Calculated properties

HSE predicts that As2SeS2 (P21) has a calculated least direct gap of 2.30 eV and a calculated band gap with spin-orbit coupling of 2.28 eV. As measured, As2SeS2 (amorphous) has an optical gap of 1.79 eV (298 K, glass; edge at 15% transmission, 0.178 cm thick (absorption about 8 cm-1), optical transmission).

HSE gives Ga2Mg3Sb2TeSe2 (Imm2) a calculated least direct gap of 1.69 eV.

HSE gives NbY2N3 (P63/mmc) a calculated least direct gap of 1.34 eV.

GGA-PBEsol predicts that α-Zn3P2O8 (C2/c) has a calculated least direct gap of 3.55 eV.

HSE predicts that PaBi3Sr4O12 (P-1) has a calculated least direct gap of 1.30 eV and a density of 7.39 g/cm³.

HSE predicts that TiHfBa2O6 (Fm-3m) has a calculated least direct gap of 3.99 eV.

HSE gives In2CuAgS4 (I-4) a calculated least direct gap of 1.25 eV.

HSE predicts that Mo4BS8Br3 (P-6) has a calculated least direct gap of 2.15 eV.

HSE predicts that IrPt2TeSe5 (Pm) has a calculated least direct gap of 0.99 eV.

HSE predicts that Ga3Si6P3N16 (P1) has a calculated least direct gap of 5.91 eV.

HSE predicts that luzonite-type In0.25Ga0.75As has a calculated least direct gap of 0.92 eV. Experimentally, In0.25Ga0.75As (alloy, F-43m) has a band gap of 1.18 eV (film, strained on GaAs, optical measurement).

r²SCAN gives Li2O (P42/mnm) a calculated least direct gap of 4.24 eV.

HSE gives Ge4O3Se5 (P2) a calculated least direct gap of 2.52 eV.

HSE predicts that AlSi4As (P3m1) has a calculated least direct gap of 2.05 eV and a calculated band gap with spin-orbit coupling of 1.27 eV.

HSE gives MoO3 (R3) a calculated least direct gap of 3.42 eV. In the lab, MoO3 (orthorhombic alpha-MoO3, Pnma) shows a smallest direct gap of 3.2 eV (nanostructure, diffuse reflectance spectroscopy).

HSE gives Sb2As2Te5S (R3m) a calculated least direct gap of 0.50 eV.

HSE gives NiLaAsO6 (P-6c2) a calculated least direct gap of 3.22 eV.

HSE gives V2Na5KO2S6 (P21) a calculated least direct gap of 3.00 eV, a density of 2.22 g/cm³ and an energy above competing phases of 12 meV/atom.

HSE gives ZrNF (P21/c) a calculated least direct gap of 3.75 eV.

HSE predicts that TiVO3 (R-3) has a calculated least direct gap of 1.66 eV.

HSE predicts that TaGaBa2O6 (Fm-3m) has a calculated least direct gap of 5.58 eV, a calculated band gap with spin-orbit coupling of 5.48 eV, a density of 7.91 g/cm³ and an energy above competing phases of 6 meV/atom.

HSE predicts that SnF4 (I4/mmm) has a calculated least direct gap of 5.62 eV and a calculated band gap with spin-orbit coupling of 5.42 eV.

r2SCANh predicts that Al2CTe (Pna21) has a calculated least direct gap of 2.40 eV, a density of 4.32 g/cm³ and an energy above competing phases of 70 meV/atom.

HSE predicts that CsOF8P (P21/c) has a calculated least direct gap of 6.27 eV.